DFT results

Ga₂GeO₅ (#15) was studied in r2SCAN, where its ρ equals 6.39 g/cm³, its E_compound − E_competing phases equals 67 meV/atom and its cohesive energy (E_coh) equals 4.89 eV per atom. Experiment gives Ga2GeO5 (Pnnm) a density of 4.98 g/cm³. Au₂C₄N₄Pb (#139) was studied in r2SCAN+rVV10, where its heat of formation equals 0.3 eV per atom. Within HSE06, BeCa₂N₂ (#139) is found to have a magnetic moment of 0.0 Bohr magnetons per atom. Within r2SCAN, Nb₆PbSb (#200) is found to have a magnetic moment of 0.0 Bohr magnetons per atom. Within PBE, CrCoPt2 (P4/mmm) is found to have a volume of 14 Å³ per atom. Measurements on it find a volume of 13.66 Å³/atom (diffraction). GaPO₄ (gallium orthophosphate) (#9) was studied in r2SCAN, where its volume equals 15 Å³ per atom. When GaPO4 (P3121) is measured, the volume is 12.60 Å³/atom (173 K, diffraction). Within HSE06, Sn5S2Br6 (C2/m) is found to have a calculated energy band gap of 2.0 eV. Ag₂InLu (#225) was studied in r2SCAN, where its magnetic moment equals 0.0 Bohr magnetons per atom.